compound; symmetry; case; functional; remark; result; measured
triclinic Fr1 S3 V1; P-1; -; HSE06; -; "calculated minimum direct band gap 1.61 eV; calculated band gap with SOC 1.61 eV"; -
monoclinic Ge1 N2 Sr6; C2/m; -; r2SCAN+rVV10; -; calculated minimum direct band gap 0.50 eV; -
TiF2; Pc; -; HSE06; -; calculated minimum direct band gap 1.83 eV; -
tetragonal Cu1 F1 S1 Sr1; P4/nmm; -; GW (G0W0@r2SCAN); -; "calculated minimum direct band gap 3.16 eV; calculated band gap with SOC 3.14 eV; calculated direct gap Eg,dir with spin-orbit coupling included 3.14 eV"; band gap 3.1 eV
monoclinic Mg1 Pa1 Rb2 S4; P2/m; -; HSE06; -; calculated minimum direct band gap 1.90 eV; -
orthorhombic Ag2 O4 W1; Pnn2; r²SCAN-relaxed geometry; G0W0@HSE06; -; calculated minimum direct band gap 3.75 eV; optical gap 3.22 eV (at an unstated temperature, on a commercial sample)
zircon-type LuAsO4; -; -; GW (G0W0@r2SCAN); -; "calculated minimum direct band gap 7.01 eV; quasi-particle pole strength at the valence band top 0.79; quasiparticle renormalization factor Z at the CBM 0.84; calculated band gap with SOC 7.00 eV; calculated direct gap Eg,dir with spin-orbit coupling included 7.00 eV"; -
monoclinic Cl1 O8 Pb2 Se2 V1; P21; r²SCAN-relaxed geometry; evGW0; -; calculated minimum direct band gap 3.54 eV; -
monoclinic Ba2 O8 V2 Zn1; P21/c; r²SCAN-relaxed geometry; G0W0@r2SCAN; -; calculated minimum direct band gap 5.73 eV; -
HoVO3; P21/c; -; HSE06; 4f levels left out; calculated minimum direct band gap 2.79 eV; -
NdCuW2O8; P-1; -; GW (G0W0@r2SCAN); 4f levels left out; "calculated minimum direct band gap 2.87 eV; calculated band gap with SOC 2.69 eV; calculated direct gap Eg,dir with spin-orbit coupling included 2.82 eV"; -
CuP2; P21/c; on the r2SCAN structure; G0W0@r2SCAN; -; calculated minimum direct band gap 1.46 eV; -
kesterite-type Cu2ZnGeSe4; -; r²SCAN-relaxed geometry; G0W0@HSE06; -; calculated minimum direct band gap 1.37 eV; band gap 1.38 eV (powder, diffuse reflectance)
monoclinic Ba2 O11 Te2 V2; P21/m; r²SCAN-relaxed geometry; G0W0@r2SCAN; -; calculated minimum direct band gap 5.19 eV; -
monoclinic La1 Rb2 Se4 U1; P2/m; -; HSE06; -; calculated minimum direct band gap 1.15 eV; -
tetragonal Hf3 Pd4 Sb4; I-42m; -; GW (G0W0@r2SCAN); -; "calculated minimum direct band gap 1.22 eV; calculated band gap with SOC 0.73 eV; calculated direct gap Eg,dir with spin-orbit coupling included 1.17 eV"; -